With PET-OMat-S+D3(BJ) (machine-learned potential), we obtain for ordered Sn0.5Si0.5SSe in #6 a shear modulus (Hill average) of 19.41 GPa, a Young's modulus (Hill average) of 49.47 GPa and a Poisson's ratio (Hill average) of 0.274.
Calculations on a neutral C vacancy (V_C) in Zr3CN in #161 (30-atom supercell, elemental reference states) with PBE yield a formation energy of 1.6 eV.
Calculations on the (010) NbW2Mo2 surface in #8 (t_film = 9.0 Å) with r²SCAN (remark: doubtful: it includes the strain energy of another functional's geometry) yield a surface energy of 3.1 J/m2.
Calculations on Se replacing N (Se_N) (site 7 of 8) in ordered Ge0.5Si2.5N4 in #6 (1 out of 16) with mBJ yield a calculated widest gap near the Fermi level of 3.015 eV and a calculated gap between filled and empty levels of 0.000 eV.
With PET-OMat-S (machine-learned potential), we obtain for HfTaSi in #38 a shear modulus (Hill average) of 60.23 GPa and a Young's modulus (Hill average) of 160.0 GPa.
With HSEsol, we obtain for Bi substituting for Ge (site 1 of 2) in SnGe2Si3N8 in Pm (1 in 4) (remark: doubtful) a net spin moment of the cell of 0.500 μB and a largest spin moment on one atom of 0.129 μB.
Calculations on Tl3SbS3 in #160 with r²SCAN yield a lattice constant a of 9.683 Å and a lattice constant c of 7.507 Å. In the lab, Tl3SbS3 (R3m) shows a = 9.519, c = 7.364 Å (diffraction).
With r²SCAN, we obtain for NaYbS2 in #166 a lattice constant a of 3.894 Å and a lattice constant c of 19.77 Å. When it is measured, a = 3.895, c = 19.831 Å (rhombohedral alpha-NaFeO2 delafossite, hexagonal setting, X-ray diffraction).